| compound | space group | method | volume [Å³ per atom] | experimental value |
|---|---|---|---|---|
| Al1 Cu1 | P-6m2 | PET-MAD-S 1.6 (machine-learned potential) | 13.3 | Al1 Cu1 (C2/m): volume 14.03 Å³/atom (diffraction) |
| Pt1 Se1 Te1 | P3m1 | PET-OMAD-S (machine-learned potential) | 22.0 | - |
| Co2 Ge2 Ni1 | P3m1 | PET-OMat-S (machine-learned potential) | 13.0 | - |
| Ta3WC4 | Pm-3m | PET-OMAD-S (machine-learned potential) | 10.8 | - |
| Cd3 Hg2 S3 Se2 | R3m | DFT (r2SCAN) | 27.0 | - |
| aluminum monoxycarbide | P-6m2 | PET-OMat-S (machine-learned potential) | 10.7 | - |
| Co1 Ni1 Pt1 Si6 | Imm2 | PW91 | 14.2 | - |
| Ge1 O8 Si1 Sn1 Zr1 | I-4 | MACE-MPA-0 (machine-learned potential) | 10.6 | - |
| ordered In0.6Al0.4As | R3m | DFT (r2SCAN) | 26.2 | - |
| In5Ga3Te8 | C2 | DFT (r2SCAN) | 32.0 | - |
| corundum-type indium sulphide | - | MACE-MPA-0 (machine-learned potential) | 22.6 | volume 21.83 Å³/atom (diffraction) |
| thortveitite-type cadmium pyroarsenate | C2/m | MACE-MPA-0 (machine-learned potential) | 14.5 | volume 13.55 Å³/atom (293 K, diffraction) |